First-principles data

Crystal & Space group & Method & Mean atomic volume [Å³/atom] & experiment \\
\hline
TaGa2Se5 & No. 1 & r2SCAN+rVV10 & 24.0 & - \\
TiGaBiS5 & No. 99 & r2SCAN+rVV10 & 25.1 & - \\
VCrCo2Si2 & P21/m & DFT-r2SCAN & 12.0 & - \\
V2O3 & No. 73 & r2SCAN+U & 10.4 & V2O3 (R-3c): volume = 9.88 Å³/atom (diffraction) \\
In2GeTe4 & No. 143 & r2SCAN+rVV10 & 33.0 & - \\
La2GeTe4 & No. 115 & r2SCAN+rVV10 & 30.9 & - \\
Ag2OF & No. 12 & DFT-r2SCAN & 14.0 & - \\
Sr5O4 & No. 87 & DFT-r2SCAN & 20.2 & - \\
Cu2P2O7 & No. 43 & DFT-r2SCAN & 10.8 & Cu2P2O7 (C2/m): volume = 10.91 Å³/atom (diffraction) \\
Ti4InN5 & No. 10 & DFT-r2SCAN & 11.8 & - \\
HfNiSe4 & No. 11 & r2SCAN+rVV10 & 22.2 & - \\
MoZr3N5 & No. 12 & DFT-r2SCAN & 11.7 & - \\